LDA run on TaMoSSe3 in P3m1, +2% biaxial strain in the (0001) plane, other dimensions held finished: electronic DOS in a window of about ±0.2 eV centered on the Fermi energy = 0.455 states/eV per atom
PBEsol run on Sn2Si2CGe3 in Pm finished: ΔE_f = 0.24 eV atom⁻¹
PBEsol run on MnIrB2P2 in P1 finished: cell parameter a = 3.224 Å, unit cell dimension b = 4.155 Å, lattice parameter c = 5.341 Å, volumetric mass density = 8.085 g/cm3, average nearest-neighbor distance ⟨d_NN⟩ = 2.010 Å, distance from iridium to the closest atom in its first coordination shell = 2.070 Å
MACE-MPA-0 (machine-learned potential) run on Tl3I2Br in P-6m2 finished: ΔE_f = -0.86 eV atom⁻¹
PBE run on LuAlO3 in R3m, #160 finished: computed band gap E_g = 3.58 eV
RPBE run on B2 LiAu, sheared by +1.2% between the [001] and [110] axes finished: electronic DOS in a window of about ±0.2 eV centered on the Fermi energy = 0.230 states/eV per atom, mean carrier speed at the Fermi energy = 11.37 10⁵ m/s, elastic strain energy = 0.234 meV per atom, shear stress σ_s = 0.391 GPa
PW91 run on GaInAsN in R3m finished: average volume per atom = 20.2 Å³/atom
PBE+U run on EuFe2Pt4Ga6 in Immm, #71 finished: net magnetic moment μ = 0.00 μ_B/atom
PBE run on CdZn2Se3 in P3m1, #156, P3m1 configuration, 33% heteroatomic pairs finished: average volume per atom = 25.5 Å³/atom
MACE-MPA-0 (machine-learned potential) run on CaCdCo2Al8 in Cmmm, #65 finished: ΔE_f = -0.27 eV atom⁻¹
LAK run on YVCu2Si4 in P4mm, #99 finished: electronic DOS in a window of about ±0.2 eV centered on the Fermi energy = 0.322 states/eV per atom
PBEsol run on Nb3ZrO8 in I-42m, #121, (110) plane strained biaxially by +0.75% (remark: doubtful: the cells may differ in a second way, such as a distortion that only some of them made, so their differences needn't come from the stated change) finished: electronic DOS in a window of about ±0.4 eV centered on the Fermi energy = 0.685 states/eV per atom, elastic strain energy = -1.200 meV per atom, average in-plane stress (σ_xx + σ_yy)/2 (tensile > 0) = -2.722 GPa
PBEsol run on Pb3SnTi2O9 in Pmm2, #25 finished: bulk elastic modulus = 110 GPa
PBE run on YScN2 in P3m1, #156, +3% strain applied along the [0001] axis finished: cell parameter a = 3.318 Å, lattice parameter c = 16.81 Å, volumetric mass density = 5.032 g/cm3, average nearest-neighbor distance ⟨d_NN⟩ = 2.358 Å, distance from nitrogen to the closest atom in its first coordination shell = 2.325 Å, largest N–ligand distance in the first coordination shell = 2.423 Å
PET-OMat-S (machine-learned potential) run on V2WHfN4 in P3m1 finished: ΔE_f = -0.99 eV atom⁻¹
PBEsol run on ordered Na0.5Li0.5FeSb in P4mm, #99, in the NaLiFe2As2 lattice (remark: doubtful) finished: spin polarisation in the vicinity of the Fermi level = -43.77 %
PBEsol+D3 run on MgZnBr4 in P2/m finished: ΔE_f = -1.51 eV atom⁻¹
AM05 run on CaPt2 in Fd-3m, #227, in the CaAl2 lattice finished: computed band gap E_g = 0.00 eV
SevenNet-l3i5 (machine-learned potential) run on Mn2CoNi in P4/mmm, #123 finished: average volume per atom = 11.9 Å³/atom
PBE run on ZrO2 in P42/nmc, #137, +1% strain applied along the [110] axis finished: elastic strain energy = 1.373 meV per atom, applied uniaxial stress (σ > 0 for tension) = 3.816 GPa
PET-OMat-S (machine-learned potential) run on Co5Pt2Cu in P3m1, #156, (0001)-plane biaxial strain: +1.5%, cell clamped out of plane finished: elastic strain energy = 8.122 meV per atom, average in-plane stress (σ_xx + σ_yy)/2 (tensile > 0) = 6.672 GPa
LDA run on tetragonal GeO2, -1.5% strain applied along the [001] axis finished: average volume per atom = 9.0 Å³/atom [expt.: unstrained GeO2 (P42/mnm): volume = 9.21 Å³/atom (diffraction)]
PBEsol run on ZrSn2S6, atomically thin sheet finished: ionisation energy = 6.58 eV
PBEsol run on ordered Zn2Sn0.5Si0.5O4 in F-43m, #216 (remark: doubtful) finished: direction-averaged hole mass m_h (harmonic mean) = 1.761 m0
PBEsol run on ordered Ga0.5In0.25Al0.25P in P3m1, #156, P3m1 configuration, 20% heteroatomic pairs finished: average volume per atom = 21.4 Å³/atom
PBEsol run on half-Heusler LiZnP, +1% strain along [001], no Poisson relaxation finished: average nearest-neighbor distance ⟨d_NN⟩ = 2.460 Å, distance from zinc to the closest atom in its first coordination shell = 2.460 Å, largest Zn–ligand distance in the first coordination shell = 2.460 Å
PBE run on KLaHfTiO6 in F-43m, #216 (remark: doubtful) finished: conduction-band effective mass = 0.67 m0
PBE run on MnZnPCl, atomically thin sheet (remark: not the ground state; doubtful) finished: E_vac − E_CBM = 4.59 eV
PBE run on MgSnSTe in P4/mmm, #123 finished: electronic DOS in a window of about ±0.2 eV centered on the Fermi energy = 0.094 states/eV per atom
HSE06@PBE run on CsP4F13 in I-4, #82, in the CsAs4F13 lattice finished: computed band gap E_g = 6.18 eV
LDA run on MgBr2, atomically thin sheet finished: direction-averaged hole mass m_h (harmonic mean) = 1.098 m0
PBE run on In2O3 in P-3m1 finished: computed band gap E_g = 0.77 eV [expt.: In2O3 (bixbyite): optical gap = 3.7 eV (onset of strong direct absorption, not the fundamental gap, optical absorption)]